Simulation summary

MgO, (10$\bar{1}$0) thin film, t ≈ 14 Å, outermost Mg atoms replaced with Cd by PBE+D3(BJ) -> computed band gap 1.53 eV
trigonal In4TeSeS2 (P3m1) by LDA (remark: doubtful: the gap is so narrow that the bands may be crossed or inverted) -> computed band gap 0.13 eV
theta-Al$_{2}$O$_{3}$ (C2/m, monoclinic) by PBE -> computed band gap 4.68 eV [measured: band gap = 7.4 eV (θ)]
PtHfS$_{4}$, two-dimensional structure by HSE06 -> computed band gap 2.12 eV
BiSbSe2Te (R3m), sheet, 2 layers by r2SCAN+D3(BJ) -> computed band gap 0.80 eV [measured: bulk BiSbSe2Te (phase not stated): band gap = 0.3 eV (single crystal, approximate, bulk gap of topological insulator)]
zinc-blende ZnO by HSE06@PBE -> computed band gap 2.36 eV [measured: band gap = 3.27 eV (zinc blende)]
MgZnSe2, (11-20) film, about 8 Å thick ({110} on the underlying cubic axes) by GLLB-SC -> computed band gap 4.12 eV
orthorhombic VCrP$_{2}$ (Imm2, orthorhombic), (010) surface plane, d$_{slab}$ = 9.4 Å by LDA (VWN) (remark: doubtful) -> computed band gap 0.00 eV
monoclinic SSb2SeTe (Pm) by HSE06@PBE -> computed band gap 0.53 eV
rhombohedral HgZnSSe (R3m, rhombohedral) by PBEsol -> computed band gap 0.17 eV
orthorhombic NaNO$_{2}$ (Imm2, orthorhombic) by r2SCAN -> computed band gap 2.78 eV [measured: optical gap = 3.22 eV (77 K, optical absorption onset)]
trigonal ZrCaO$_{3}$ (P3m1, trigonal), (11$\bar{2}$0) surface plane, d$_{slab}$ = 7.1 Å by LDA -> computed band gap 3.53 eV
monoclinic BaBiO3 (C2/m) by MS2 (remark: doubtful: the gap is so narrow that the bands may be crossed or inverted) -> computed band gap 0.12 eV
orthorhombic BaPd$_{2}$SbBi (Pmm2, orthorhombic), (010) surface plane, d$_{slab}$ = 7.3 Å by r2SCAN -> computed band gap 0.00 eV
orthorhombic RbO (Immm, orthorhombic), (100) surface plane, d$_{slab}$ = 4.2 Å by HSE06@PBE -> computed band gap 2.36 eV
rhombohedral HfSiC$_{2}$ (R3m, rhombohedral) by LDA -> computed band gap 1.16 eV
zinc-blende InP (F-43m), (110) surface, 10.5 Å film by HSEsol -> computed band gap 1.72 eV [measured: bulk InP (cubic (-43m), F-43m): band gap = 1.35 eV]
ZnCd3Se4 (I-42m), sheet, 3 layers by HSE06@PBE -> computed band gap 1.91 eV
L12 ScIr3 (Pm-3m), (111) surface, 4.5 Å film by PBEsol -> computed band gap 0.00 eV
rhombohedral BiSbSeTe$_{2}$ (R3m, rhombohedral), two-dimensional structure, 2 monolayers by HSE06 -> computed band gap 0.67 eV
orthorhombic AlIn$_{2}$N$_{3}$ (Imm2, orthorhombic), (010) surface plane, d$_{slab}$ = 10.2 Å by PBEsol -> computed band gap 0.67 eV
tetragonal Ti$_{2}$CO$_{2}$ (I$\bar{4}$m2, tetragonal), two-dimensional structure, 2 monolayers by PBE+D3(BJ) -> computed band gap 1.03 eV
rhombohedral Bi$_{2}$Te$_{3}$ (R$\bar{3}$m, rhombohedral) by HSE06@PBE -> computed band gap 0.53 eV [measured: band gap = 0.13 eV (tetradymite-type, 300 K)]
Bi$_{4}$Te$_{3}$S$_{3}$, two-dimensional structure by PBE -> computed band gap 0.50 eV
cubic GaB$_{3}$As$_{4}$ (P$\bar{4}$3m, cubic) by PBEsol -> computed band gap 0.40 eV
AlInCu, (110) thin film, t ≈ 9 Å, outermost In atoms replaced with Tl by LDA -> computed band gap 0.00 eV
orthorhombic WTiO$_{5}$ (Pmn2$_{1}$, orthorhombic) by vdW-DF-C09 -> computed band gap 1.08 eV
rock-salt CdTe (Fm$\bar{3}$m, cubic), (110) surface plane, d$_{slab}$ = 12.9 Å by PBE -> computed band gap 0.00 eV [measured: bulk CdTe (F-43m): band gap = 1.44 eV (298 K)]
orthorhombic SrCsBr$_{3}$ (Pnma, orthorhombic), (100) surface plane, d$_{slab}$ = 8.4 Å by HSE06@PBE -> computed band gap 5.36 eV
K2TaNbS6 (Pm) by LDA -> computed band gap 0.17 eV
tetragonal CuO (P4$_{2}$/mmc, tetragonal), (101) surface plane, d$_{slab}$ = 10.1 Å by BLYP+U -> computed band gap 0.00 eV
tetragonal GaIn$_{2}$Sb$_{3}$ (I$\bar{4}$m2, tetragonal) by r2SCAN+D4 (remark: doubtful: so small a gap may close between the k-points) -> computed band gap 0.08 eV